| Crystal | Space group | System | Functional | Remark | Result | experiment |
|---|---|---|---|---|---|---|
| BaHgO<sub>2</sub>(11-20) | R-3m | 4.2 Å slab | HSE06@PBE | - | calculated E<sub>g</sub>^dir 4.346 eV | - |
| C (carbon) | - | substitutional B impurity in a sheet, 12.5% B-doped | r²SCAN | - | work function 5.56 eV | - |
| BiSbS<sub>2</sub>I<sub>2</sub> | Pmn2<sub>1</sub> | 2D sheet, 2-layer | PBE+D3(BJ) | - | average nearest-neighbour interatomic distance 2.765 Å; distance between the outermost atomic planes 15.32 Å; average interlayer spacing 8.429 Å | - |
| hcp lithium | P6<sub>3</sub>/mmc | - | RPBE | - | atomic volume 20.6 Å³/atom | volume 21.34 Å³/atom (78 K, diffraction) |
| MgZn<sub>2</sub>O<sub>3</sub> | P3m1 | neutral Mg-on-Zn antisite defect (site 1 of 2), biaxial ε<sub>∥</sub> = +0.75% in (0001) ({111} in cubic indices), 24 atoms/cell, μ<sub>i</sub> from the pure elements | GGA-PBE | - | formation enthalpy -2.42 eV | - |
| Sn2Sb2Te5 | Cm | (010) surface, 6.2 Å film | HSEsol | - | CBM depth below vacuum 3.81 eV | - |
| VGe2Sb | R3m | (11-20) surface, 5.4 Å film | GGA-PBE | doubtful: it includes the strain energy of another functional's geometry | surface energy γ 0.48 J/m² | - |
| alpha-quartz silica(0001) | - | 12.9 Å slab | GGA-PBE | - | average nearest-neighbour interatomic distance 1.607 Å; z<sub>max</sub> − z<sub>min</sub> of the slab's atomic positions 12.13 Å; minimum atomic pair distance r<sub>min</sub> 1.527 Å | - |
| TaWMo<sub>2</sub>(0 1 0) | Cmm2 | 9.1 Å slab | GGA-PBEsol | - | work function 4.73 eV | - |
| Zr<sub>2</sub>TiSnO<sub>8</sub> | I-4m2 | - | r²SCAN | doubtful: it includes the strain energy of another functional's geometry | energy of mixing ΔE<sub>mix</sub> (reference states: ZrSnO<sub>4</sub> and ZrTiO<sub>4</sub>, both in space group I41/amd) 7.691 meV atom⁻¹ | - |
| BaZrFe<sub>4</sub>P<sub>4</sub>(0 1 0) | C2/m | 3.8 Å slab | GGA-PBEsol | doubtful | work function 3.49 eV | - |
| HfTiGe<sub>2</sub>Si<sub>2</sub>(1 1 0) | F222 | 6.5 Å slab | optB88-vdW | - | work function 4.68 eV | - |
| Mg<sub>2</sub>Pt<sub>3</sub>O<sub>8</sub>(0001) | R-3m | 14.5 Å slab | SevenNet-l3i5 (machine-learned potential) | - | surface energy γ 0.55 J/m² | - |
| Mo<sub>2</sub>STe<sub>3</sub> | Pmc2<sub>1</sub> | 2D sheet, layer count 1 | HSE06@PBE | doubtful | CBM depth below vacuum 3.18 eV | - |
| CoNiSi<sub>4</sub>(11-20) | R-3m | 7.5 Å slab | DFT-LDA | - | surface energy γ 1.87 J/m² | - |
| ordered Mg0.5Cd0.5Cl2 | - | free-standing 2D crystal | GGA-PBEsol | - | VBM depth below vacuum 7.87 eV | - |
| InGa<sub>3</sub>Al<sub>2</sub>N<sub>6</sub> | P3m1 | substitutional S on the N site (site 5 of 6), 1/18 substitution | GGA-PBE | - | a-axis length 3.260 Å; lattice parameter c 16.23 Å; average of the 4 shortest interatomic distances from the doping site 2.398 Å; lattice volume change on a per-atom basis 3.249 % | - |
| Bi2Te3 | - | sheet | revTPSS | - | VBM depth below vacuum 5.45 eV | - |
| InAlPSb | R3m | (11-20) surface, 8.6 Å film | PBE+D3(BJ) | - | CBM depth below vacuum 3.92 eV | - |
| TiPtSi<sub>2</sub> | Pmn2<sub>1</sub> | - | PET-MAD-S 1.6 (machine-learned potential) | - | atomic volume 15.5 Å³/atom | - |
| Sn2Ge3SeTe4 | Cm | (010) surface, 6.3 Å film | GGA-PBE | doubtful: the k-mesh, or the interpolation on it, may be too coarse | CBM depth below vacuum 4.14 eV | - |
| diamond cubic silicon(1 1 1) | Fd-3m | 18.8-Å-thick slab passivated with hydrogen | SCAN | - | surface energy referenced to the bulk and molecular H<sub>2</sub> 0.114 J/m² | - |
| K<sub>2</sub>MgNiF<sub>6</sub> | P4/mmm | - | r²SCAN | - | atomic volume 12.7 Å³/atom | - |
| PtNi<sub>3</sub>Al<sub>4</sub>(1 1 0) | P4/mmm | 10.2 Å slab | DFT-LDA | - | electronic density of states near the Fermi level (within about 0.2 eV) 0.421 states/eV per atom | - |